Calculated properties

Q: What does r2SCAN+rVV10 give for Lu (space group #194) (spin-paired calculation)?
A: The cell volume per atom is 28.5 Å³ per atom.
Measurements on Lu (P63/mmc) find a volume of 29.50 Å³/atom (diffraction).

Q: What does r2SCAN+rVV10 give for U₂Tc (space group #65)?
A: The magnetic moment per atom is 0.07 Bohr magnetons per atom.

Q: What does r2SCAN give for Ti₃Ga₂O (space group #213)?
A: The magnetic moment per atom is 0.00 Bohr magnetons per atom.

Task: estimate the r2SCAN result for the (103) surface of Pr2O2Te (space group I4/mmm).
Answer: surface energy σ 0.75 J m-2

Task: estimate the r2SCAN result for ErNiGeH (space group P-3m1).
Answer: D_calc 8.84 g/cm3, decomposition energy ΔE_d (compound minus competing phases) 49 meV/atom and electronic density of states at the Fermi level N(E_F) 0.48 per eV per atom

Q: What does r2SCAN give for the (100) facet of PbLaO (space group #129)?
A: The surface energy σ is 0.73 J m-2.

Task: estimate the r2SCAN+U result for the (112) facet of PbNi₂V₂O₈ (space group #110).
Answer: surface energy σ 0.87 J m-2

Q: What does HSE06 give for oldhamite (CaS)?
A: The calculated smallest direct gap is 4.32 eV.
Experiment gives it a smallest direct gap of 5.3 eV.

Task: estimate the r2SCAN result for the (101) facet of Zr₂FeGa₈ (space group #123).
Answer: surface energy σ 1.18 J m-2

Q: What does r2SCAN give for Y₃Sn₄ (space group #63)?
A: The magnetic moment per atom is 0.00 Bohr magnetons per atom.

Task: estimate the HSE06 result for YGa₃S₆ (space group #148).
Answer: calculated smallest direct gap 2.63 eV and calculated E_g^SOC 2.23 eV

Task: estimate the r2SCAN, against HSE06's band edges result for substitutional B on the C site (B(C)) in 6H-SiC (space group #186).
Answer: donor depth below E_c 2.61 eV and E_A − E_V of the dopant 1.01 eV